Computed values

According to PBE+U, EuCo3Si2 (europium cobalt silicide) (Imma) has a largest spin moment on one atom of 6.660 μB. According to DFT-PBEsol, Ge7Si (Pmm2) ((100) biaxial strain, ε = -1.5%) (remark: doubtful: the gap is so narrow that the bands may be crossed or inverted) has a calculated smallest direct gap of 0.288 eV. According to DFT-PBEsol, a sheet of MoS2 (molybdenum sulfide) (uniaxially strained in-plane by +0.8%, normal to a shortest lattice vector) has an ionization energy of 5.96 eV. According to DFT-r2SCAN, Cu3SbS4 (I-43m) has a volume of 18.0 Å³/atom. In experiments on Cu3SbS4 (I-42m), the volume is 19.55 Å³/atom (diffraction).